Calculated properties

| crystal | space group | theory | result | lab value |
|---|---|---|---|---|
| Mn2ZnTe4 | I-4 | r2SCAN | maximum on-site magnetic moment 4.14 Bohr magnetons; saturation magnetization 0.43 T; spin polarization ratio at the Fermi energy (absolute value) 100 %; energetic preference for ferromagnetism over the lowest-lying alternative ordering 96 meV per magnetic atom | - |
| RbSbB2O6 | R-3m | r2SCAN | volume 13.2 A^3/atom | RbSbB2O6 (Cc): volume 12.67 Å³/atom (293 K, diffraction) |
| orthorhombic LaGaO3 | Pnma | HSE06 | calculated band gap E_g 5.45 eV | band gap 4.4 eV |
| GaCo2Y | Pmma | r2SCAN | volume 16.5 A^3/atom | - |